Calculated properties

mBJ run on aluminum indium gallium oxide (Al₂InGaO₆) [R3] finished: CBM effective mass = 0.39 mₑ
r²SCAN+D4 run on indium gallium aluminum antimonide (In₂Ga₃AlSb₆) [Cm] (remark: doubtful: the gap is so narrow that the bands may be inverted) finished: CBM effective mass = 0.05 mₑ
LDA (VWN) run on hexagonal molybdenum(IV) telluride, 2D sheet, 2L (remark: doubtful) finished: CBM effective mass = 0.56 mₑ
r²SCAN+D3(BJ) run on delta-gallium monoselenide [P6₃mc], 2D sheet, 4L (remark: doubtful) finished: CBM effective mass = 0.15 mₑ
DFT (PBE) run on SnSiO₄ [P2] finished: CBM effective mass = 0.53 mₑ
DFT-LDA run on Se₂S₇ [P1] finished: CBM effective mass = 0.88 mₑ
DFT (PBEsol) run on SrPbHfTiO₆ [Pmmm] finished: CBM effective mass = 0.70 mₑ
vdW-DF-cx run on Hf₂Sn₂Se₇S [Cm] (remark: doubtful) finished: CBM effective mass = 0.47 mₑ
non-SCC DFTB+LJ (tight binding) run on boron nitride [Fmm2], 2D sheet, 3L finished: CBM effective mass = 0.52 mₑ
DFT (r2SCAN) run on PbCdSSe [R3m] (remark: doubtful) finished: CBM effective mass = 0.33 mₑ
RPBE+D3 run on SnGeSi₂O₈ [P1] finished: CBM effective mass = 0.70 mₑ
DFT (r2SCAN) run on WMo₃Te₆S₂ [Pm] finished: CBM effective mass = 0.62 mₑ
GLLB-SC run on monoclinic GaTe [C2/m] finished: CBM effective mass = 0.24 mₑ
rev-vdW-DF2 run on KSbSe2 [P2/c] finished: CBM effective mass = 0.38 mₑ
AM05 run on barium strontium zirconium oxide (BaSrZr₂O₆) [Amm2] finished: CBM effective mass = 0.53 mₑ
DFT (PBEsol) run on Ga₁₀SbP₇As₂ [Pm] finished: CBM effective mass = 0.10 mₑ
revPBE run on strontium calcium gold oxide (SrCaAu₄O₈) [I4̄] finished: CBM effective mass = 3.09 mₑ
DFT (PBE) run on magnesium nickel fluoride (MgNiF₄) [Cmmm] finished: CBM effective mass = 2.22 mₑ
GLLB-SC run on Ba₂HF₃ [R3m] finished: CBM effective mass = 1.42 mₑ
PW91 run on GaAlS3 [Cc] finished: CBM effective mass = 0.35 mₑ
DFT (r2SCAN) run on titanium orthosilicate [Pmc2₁] (remark: doubtful) finished: CBM effective mass = 2.48 mₑ
DFT (PBE) run on M'-lutetium orthotantalate [P2/c] finished: CBM effective mass = 2.03 mₑ
DFT (PBEsol) run on Zn4SnSiO8 [F-43m] finished: CBM effective mass = 0.24 mₑ
PBE+D3(BJ) run on InSbSTe₂ [R3m], 2D sheet, 1 monolayer (remark: doubtful: the gap is so narrow that the bands may be inverted) finished: CBM effective mass = 0.25 mₑ
DFT (r2SCAN) run on sodium metaantimonite [C2/c] finished: CBM effective mass = 0.40 mₑ
DFT-LDA run on aurous iodide [P4₂/ncm], 2D sheet, 1 monolayer finished: CBM effective mass = 1.21 mₑ
vdW-DF-C09 run on GeBi₂Se₂Te₂ [R3m] finished: CBM effective mass = 0.14 mₑ
LDA (VWN) run on 2H-WSSe, 2D sheet, 1 monolayer (remark: doubtful) finished: CBM effective mass = 0.68 mₑ
rev-vdW-DF2 run on Sn₂Pt₂S₃Se₅ [Pm] (remark: doubtful) finished: CBM effective mass = 0.89 mₑ
PBE+D3(BJ) run on 2H-cadmium diiodide [P3̄m1] finished: CBM effective mass = 0.45 mₑ
r²SCAN+D3(BJ) run on rhombohedral tungsten(IV) sulfide finished: CBM effective mass = 0.57 mₑ
PBE+D3(BJ) run on 3R-molybdenum(IV) selenide finished: CBM effective mass = 0.56 mₑ [observed: MoSe2 (1H monolayer, P63/mmc): electron mass = 0.8 m_e (monolayer, temperature dependence of Shubnikov-de Haas oscillation amplitude)]